formula  space group  functional  thermal expansion coefficient along the a axis at 300 K [×10⁻⁶ K⁻¹]  linear thermal expansion coefficient αb at 300 K [×10⁻⁶ K⁻¹]  lattice thermal expansion coefficient (1/c)(dc/dT) at 300 K [×10⁻⁶ K⁻¹]  measured
hexagonal Nb4CrS8  P6_3/mmc  r2SCAN meta-GGA  6.7  6.7  13.2  -
2H-MoSe2  P6_3/mmc  r2SCAN+rVV10  7.0  7.0  7.5  linear thermal expansion coefficient 7.2 10⁻⁶/K (in the basal plane, 293 to 1073 K, X-ray diffraction)
orthorhombic NiMgGe  Pnma  r2SCAN meta-GGA  15.0  14.2  13.2  -
orthorhombic Pd4Sc5Si6  Immm  r2SCAN meta-GGA  10.4  7.7  12.7  -
hexagonal Bi2Si3O9  P6_3/m  r2SCAN meta-GGA  6.8  6.8  4.1  -
rhombohedral Zr7Ba2O16  R-3  r2SCAN meta-GGA  7.6  7.6  7.1  -
Ta3B2  P4/mbm  r2SCAN meta-GGA  5.2  5.2  4.6  -
Ba2ZnO3  C2/c  r2SCAN meta-GGA  14.7  9.2  14.6  -
4H-SiC  -  r2SCAN meta-GGA  2.5  2.5  2.4  linear thermal expansion coefficient 4.2 10⁻⁶/K (4H, in the basal plane), linear thermal expansion coefficient 4.68 10⁻⁶/K (4H, along c)
rhombohedral Zr7Ca2O16  R-3  r2SCAN meta-GGA  8.0  8.0  8.4  -
brookite TiO2  -  r2SCAN meta-GGA  11.5  3.5  3.4  linear thermal expansion coefficient 11 10⁻⁶/K (brookite, polycrystal)
hexagonal Zn6La2Ge3  P-62m  r2SCAN meta-GGA  15.1  15.1  19.6  -
ZrGe2  Cmcm  r2SCAN meta-GGA  11.6  7.5  11.2  -
monoclinic Ca2Si5N8  Cc  r2SCAN meta-GGA  2.7  2.1  2.7  -
wurtzite CdS  -  r2SCAN+rVV10  3.2  3.2  2.3  linear thermal expansion coefficient 4 10⁻⁶/K (wurtzite, in the basal plane, 300 K), linear thermal expansion coefficient 4 10⁻⁶/K (greenockite, along c)
hexagonal Hf5Si3  P6_3/mcm  r2SCAN meta-GGA  4.2  4.2  13.2  -